L12 Mn3Ir in Pm-3m by PBEsol → formation energy from the elements -0.12 eV/atom
hercynite (FeAl2O4) by PBE → formation energy from the elements -2.37 eV/atom; vs lab value: formation enthalpy -1995.3 kJ/mol (298 K)
Cu3Mg(OH)6Cl2 in P-3m1 by HSEsol → formation energy from the elements -1.23 eV/atom
NdPO4 in P21/c by r²SCAN+D4 → formation energy from the elements -3.31 eV/atom; vs lab value: formation enthalpy -1965 kJ/mol (monazite, powder, 298.15 K, high temperature drop solution calorimetry)
zinc blende BeSe in F-43m by OFR2 → formation energy from the elements -0.87 eV/atom
α-Cd3P2 in P42/nmc by rev-vdW-DF2 → formation energy from the elements -0.04 eV/atom; vs lab value: formation enthalpy -100.9 kJ/mol, or -0.20909 eV/atom (298 K)
C15 CsBi2 by LAK → formation energy from the elements -0.35 eV/atom
hexagonal YAlO3 by PBE+D3 → formation energy from the elements -3.31 eV/atom; vs lab value: YAlO3 (perovskite, Pnma): formation enthalpy -1813.4 kJ/mol, or -3.7589 eV/atom (298 K)
Ba2ZnSi2O7 in C2/c by PBE0 → formation energy from the elements -2.88 eV/atom
CeOs4P12 in Im-3 by revPBE+D3 → formation energy from the elements -0.76 eV/atom
orthorhombic PdS2 in Pbca by PBE+D3 → formation energy from the elements -0.30 eV/atom; vs lab value: formation enthalpy -81.2 kJ/mol (298 K)
NASICON-type RbTi2(PO4)3 by LAK → formation energy from the elements -2.82 eV/atom
antifluorite K2O in Fm-3m by revPBE+D3 → formation energy from the elements -1.13 eV/atom; vs lab value: formation enthalpy -361.5 kJ/mol (298 K)
KEuPSe4 in P21/m by RPBE → formation energy from the elements -0.95 eV/atom
CaB3O3(OH)5·4H2O in P21/c by optB88-vdW (remark: it relaxed far from the starting structure) → formation energy from the elements -1.63 eV/atom
orthorhombic Ni2Si by r²SCAN0 → formation energy from the elements -0.47 eV/atom; vs lab value: formation enthalpy -34.1 kcal/mol (orthorhombic, 298 K)
C15 TaCo2 in Fd-3m by BEEF-vdW → formation energy from the elements -0.17 eV/atom
Li2EuGeS4 in I-42m by rVV10 → formation energy from the elements -1.30 eV/atom
K2S in Fm-3m by MACE-MPA-0 (a learned potential that was trained on PBE), at its own relaxed structure and not DFT's → formation energy from the elements -1.06 eV/atom; vs lab value: formation enthalpy -380.6 kJ/mol (powder, 298.15 K, National Bureau of Standards selected value from evaluated thermochemical measurements)
RbClO3 in R3m by optB86b-vdW → formation energy from the elements -0.87 eV/atom; vs lab value: formation enthalpy -392.4 kJ/mol (298 K)
monoclinic CuF2, r2SCAN-optimized structure by RPA → formation energy from the elements -1.75 eV/atom; vs lab value: formation enthalpy -126.9 kcal/mol (298 K)
β-FeB by rev-vdW-DF2 → formation energy from the elements -0.38 eV/atom; vs lab value: formation enthalpy -71.13 kJ/mol, or -0.3686 eV/atom (298 K)
Sc5Sn3 in P63/mcm by r²SCAN, corrected for spin-orbit coupling → formation energy from the elements -0.75 eV/atom
Ag2Nb(S2)(P2S6) in Pnma by SCAN → formation energy from the elements -0.48 eV/atom
spinel CdSc2S4 by SCAN → formation energy from the elements -1.82 eV/atom
Ti3SiC2 MAX phase by revPBE+D3 → formation energy from the elements -0.94 eV/atom
Ba2GdInTe5 in Cmc21 by PBE → formation energy from the elements -1.33 eV/atom
LaPO4 in P21/c by BLYP → formation energy from the elements -3.07 eV/atom; vs lab value: formation enthalpy -1994 kJ/mol (powder, 298 K, oxide melt solution calorimetry)
PtAs2 in Pa-3 by LAK → formation energy from the elements -0.52 eV/atom; vs lab value: formation enthalpy -175.7 kJ/mol (powder, 298 K, torsion effusion decomposition pressures)
MoBr3 in Pmmn by vdW-DF-cx → formation energy from the elements -0.54 eV/atom; vs lab value: MoBr3 (phase not stated): formation enthalpy -0.736 eV/atom (298 K)
HgTe in F-43m by PBE → formation energy from the elements -0.17 eV/atom; vs lab value: formation enthalpy -7.6 kcal/mol (298 K)
C15 GdAl2 by r²SCAN+D3 → formation energy from the elements -0.58 eV/atom